{"compound": "CuRu", "space_group": "#65", "method": "DFT-PBEsol", "ΔEf [eV/atom]": 0.4}
{"compound": "rock-salt CrN", "method": "DFT (r2SCAN)", "remark": "not the ground state; doubtful: it includes the strain energy of another functional's geometry", "ΔEf [eV/atom]": -0.7, "expt.": "formation enthalpy = -123.5 kJ/mol (fcc, 298 K)"}
{"compound": "Ti3NbC4", "space_group": "P-43m", "method": "DFT (LDA)", "a-axis lattice constant [Å]": 4.677, "ρ [g cm⁻³]": 4.618, "mean nearest-neighbor separation [Å]": 2.023, "minimum first-shell distance around Ti [Å]": 2.021, "longest Ti bond length in the first coordination shell [Å]": 2.021}
{"compound": "Cl3I2Na5", "space_group": "#12", "system": "+0.5% biaxial strain in the (001) plane", "method": "DFT-PBE", "a-axis lattice constant [Å]": 14.17, "cell parameter along the b axis [Å]": 4.305, "length of lattice vector c [Å]": 10.53, "ρ [g cm⁻³]": 2.825, "mean nearest-neighbor separation [Å]": 2.899, "minimum first-shell distance around Na [Å]": 2.787}
{"compound": "fcc Ag", "method": "DFT-PBE", "bulk modulus B [GPa]": 93, "expt.": "bulk modulus = 103.6 GPa (single crystal, from (C11+2C12)/3, ultrasonic)"}
{"compound": "CoCuFePd", "space_group": "#47", "system": "+1.5% biaxial strain in the (001) plane", "method": "DFT-PBEsol", "cell volume per atom [Å³ per atom]": 12}
{"compound": "LiGaSSe", "space_group": "I212121", "method": "SevenNet-0 (machine-learned potential)", "frequency of the lowest Γ-point optical mode (negative values denote imaginary frequencies) [1/cm]": 81.17}
{"compound": "spherocobaltite (CCoO3)", "method": "DFT (r2SCAN)", "maximum spin magnetic moment on a single atom [μB]": 2.710}
{"compound": "Sn3S5Se", "space_group": "P3m1", "method": "PET-OMAD-S+D3(BJ) (machine-learned potential)", "cell volume per atom [Å³ per atom]": 21}
{"compound": "NaFeF3", "space_group": "Cmcm", "system": "spins ferromagnetic", "method": "DFT-PBE", "a-axis lattice constant [Å]": 3.151, "cell parameter along the b axis [Å]": 10.44, "length of lattice vector c [Å]": 7.470, "ρ [g cm⁻³]": 3.673, "mean nearest-neighbor separation [Å]": 2.140, "expt.": "NaFeF3 (Cmcm): a = 3.138, b = 10.209, c = 7.459 Å (300 K, diffraction, on the paper's own axes)"}
{"compound": "zinc-blende GeSi", "method": "GFN1-xTB (tight binding)", "cell volume per atom [Å³ per atom]": 23}
{"compound": "half-Heusler HfNiSi", "method": "DFT-PBEsol", "remark": "doubtful", "bulk modulus B [GPa]": 168}